Computed values

When Y2Si2O7 (P2_1/m, monoclinic) ((010)-plane biaxial strain: +0.5%) is calculated with MACE-MPA-0 (machine-learned potential), the cell volume per atom is 13 A^3/atom. In the lab, unstrained Y2Si2O7 (P21/m) shows a volume of 12.79 Å³/atom (diffraction).
We ran DFT-PBEsol on Hf3AlAs (Cmcm) and found that its cell volume per atom is 20 A^3/atom.
When intermetallic VMnCo4Ga2 (R3m, rhombohedral) (ordered R3m structure with 25% unlike-atom pairs) is calculated with DFT-PBEsol, the cell volume per atom is 11 A^3/atom.
When intermetallic Y4PdNi2Zn (R-3m, rhombohedral) is calculated with HISS+SOC, the cell volume per atom is 21 A^3/atom.
We ran DFT (r2SCAN) on CrB (chromium boride) (P6_3/mmc, hexagonal) and found that its cell volume per atom is 9 A^3/atom. Experimentally, CrB (Cmcm) has a volume of 8.55 Å³/atom (diffraction).
When Ni3PdPt4Ga4 (Cm) is calculated with SevenNet-l3i5 (machine-learned potential), the cell volume per atom is 14 A^3/atom.
When Rb2SrCdP2 (rubidium strontium cadmium phosphide) (P-4m2, tetragonal) is calculated with DFT (r2SCAN), the cell volume per atom is 32 A^3/atom.
We ran PET-MAD-S 1.6 (machine-learned potential) on intermetallic ZrNi2In5 (I4/mmm, tetragonal) ((001)-plane biaxial strain: +1.5%) and found that its cell volume per atom is 19 A^3/atom.
We ran WC on Ga4P3F3 (Cm, monoclinic) and found that its cell volume per atom is 17 A^3/atom.
We ran SevenNet-l3i5 (machine-learned potential) on SmLuSi (samarium lutetium silicide) (I4/mmm, tetragonal) and found that its cell volume per atom is 26 A^3/atom.
When WRu3CoSi5 (tungsten ruthenium cobalt silicide) (P4mm, tetragonal) is calculated with PET-OMat-S (machine-learned potential), the cell volume per atom is 13 A^3/atom.
When VBr3 (vanadium bromide) (C2/m, monoclinic) (alternating spin-up and spin-down (001) planes) is calculated with r²SCAN+D3(BJ), the cell volume per atom is 27 A^3/atom.
We ran PET-OMat-S+D3(BJ) (machine-learned potential) on C4Cl6Ge2O4Ru (P2_1/c, monoclinic) (P = 3 GPa) and found that its cell volume per atom is 19 A^3/atom. Experiment gives C4Cl6Ge2O4Ru (P21/c) at ambient pressure a volume of 22.58 Å³/atom (diffraction).
When La3Ni2S6 (lanthanum nickel sulfide) (I4/mmm, tetragonal) ((001)-plane biaxial strain: -2.4%) is calculated with hybrid DFT (HSE06), the cell volume per atom is 21 A^3/atom.
When rock-salt CsF (Fm-3m, cubic) is calculated with CHGNet 0.3.0 (machine-learned potential), the cell volume per atom is 29 A^3/atom. Measurements on it find a volume of 27.11 Å³/atom (diffraction).
When MgBi2O6 (P-421m) is calculated with MACE-MPA-0 (machine-learned potential), the cell volume per atom is 14 A^3/atom.
When Pb4Sn3Te7 (lead tin telluride) (R3m, rhombohedral) ((0001)-plane biaxial strain: -3.6%) is calculated with DFT (r2SCAN), the cell volume per atom is 33 A^3/atom.
When Nb2Mo5 (R-3m) is calculated with PET-OMat-S (machine-learned potential), the cell volume per atom is 16 A^3/atom.
We ran MACE-MPA-0 (machine-learned potential) on Al7P6Sb (Cm) and found that its cell volume per atom is 22 A^3/atom.
We ran hybrid DFT (HSE06) on AlGaSSe2 (Imm2, orthorhombic) and found that its cell volume per atom is 28 A^3/atom.
We ran hybrid DFT (HSE06) on CaBi2ZrO6 (R3) and found that its cell volume per atom is 15 A^3/atom.
We ran MACE-MPA-0 (machine-learned potential) on Ti2RuFeO6 (titanium ruthenium iron oxide) (Cm, monoclinic) (remark: doubtful: it relaxed to a cell whose proportions differ from the given one's by over 8%) and found that its cell volume per atom is 15 A^3/atom.
When intermetallic Ni3Al (I4/mmm, tetragonal) is calculated with HISS (remark: doubtful: it relaxed to a cell whose proportions differ from the given one's by over 8%), the cell volume per atom is 11 A^3/atom.
We ran MACE-MPA-0 (machine-learned potential) on Hf3InO (hafnium indium oxide) (Cmcm, orthorhombic) ((001)-plane biaxial strain: +1.5%) and found that its cell volume per atom is 18 A^3/atom.
When Cd3ZnTe4 (P-43m) is calculated with DFT-PBEsol, the cell volume per atom is 33 A^3/atom.
We ran DFT (r2SCAN) on intermetallic CoRhAl (P3m1, trigonal) (remark: doubtful) and found that its cell volume per atom is 13 A^3/atom.
We ran BEEF-vdW on intermetallic Fe2Al3Ga (Fd-3m, cubic) and found that its cell volume per atom is 14 A^3/atom.
When MgP2 (magnesium phosphide) (Cmce, orthorhombic) is calculated with SevenNet-l3i5 (machine-learned potential), the cell volume per atom is 19 A^3/atom.
We ran DFT-PBEsol on ZrFeSb (P63mc) and found that its cell volume per atom is 18 A^3/atom.
When NbPt2S4Te2 (C2/m) is calculated with rev-vdW-DF2, the cell volume per atom is 22 A^3/atom.
We ran DFT-PBEsol on Li5HCl4 (I4/mmm) and found that its cell volume per atom is 15 A^3/atom.
When SrScS2 (Imma) (P-1 order) is calculated with PET-OMat-S (machine-learned potential), the cell volume per atom is 22 A^3/atom.